Computed values

stibnite-type bismuth sulfide, +0.75% isotropic strain within the (100) plane by r2SCAN+D3(BJ) → unit-cell parameter a 11.28 angstrom, lattice constant b 4.012 angstrom, c lattice constant 11.15 angstrom, ρ_calc 6.765 g/cm^3, average nearest-neighbour interatomic distance 2.650 angstrom, smallest first-neighbour distance of sulfur 2.600 angstrom [expt.: Bi2S3 (Pnma): a = 11.322 Å (powder X-ray diffraction, on the paper's own axes); unstrained Bi2S3 (bismuthinite, stibnite type, Pnma): density 6.8081 g/cm³ (299 K, X-ray diffraction)]
SrBi2ZrO6 [R3, no. 146], at 4 GPa by r²SCAN → unit-cell parameter a 5.982 angstrom, c lattice constant 14.59 angstrom, ρ_calc 7.636 g/cm^3, average nearest-neighbour interatomic distance 2.175 angstrom
ordered AlP0.5Sb0.5 [P3m1, no. 156], -3% strain applied along the [11-20] axis by r²SCAN → unit-cell parameter a 4.099 angstrom, c lattice constant 6.818 angstrom, ρ_calc 3.530 g/cm^3, average nearest-neighbour interatomic distance 2.441 angstrom, smallest first-neighbour distance of phosphorus 2.377 angstrom, first-shell P bond distance (max.) 2.469 angstrom
BaPd2P4 [I4/mmm, no. 139] by r²SCAN → unit-cell parameter a 6.844 angstrom, c lattice constant 5.963 angstrom, ρ_calc 5.636 g/cm^3, average nearest-neighbour interatomic distance 2.418 angstrom [expt.: a = 6.831, c = 5.936 Å (single crystal, single-crystal X-ray diffraction)]
L12 FePt3 [Pm-3m] by r²SCAN (remark: not the ground state) → unit-cell parameter a 3.890 angstrom, ρ_calc 18.09 g/cm^3, average nearest-neighbour interatomic distance 2.750 angstrom, average nearest-neighbor distance around Pt (CN = 12) 2.750 angstrom [expt.: a = 3.88 Å (L1_2), density 18.41 g/cm³ (isoferroplatinum, calculated from X-ray cell)]
ordered Mg0.5Hg0.5S [P-4m2, no. 115] by r²SCAN → unit-cell parameter a 4.122 angstrom, c lattice constant 5.710 angstrom, ρ_calc 4.947 g/cm^3, average nearest-neighbour interatomic distance 2.479 angstrom, smallest separation between any mercury atom and another atom 2.568 angstrom
VFe3 [Pm-3m, no. 221], +0.5% strain applied along the [111] axis by r²SCAN (remark: doubtful) → unit-cell parameter a 3.623 angstrom, ρ_calc 7.632 g/cm^3, average nearest-neighbour interatomic distance 2.552 angstrom, smallest first-neighbour distance of vanadium 2.552 angstrom, first-shell V bond distance (max.) 2.571 angstrom, average lateral strain -0.648 %
AuAsTe4 [C2/m, no. 12], -0.75% strain applied along the [100] axis by PBEsol → unit-cell parameter a 12.50 angstrom, lattice constant b 4.226 angstrom, c lattice constant 7.088 angstrom, ρ_calc 8.318 g/cm^3, average nearest-neighbour interatomic distance 2.832 angstrom, smallest first-neighbour distance of gold 2.810 angstrom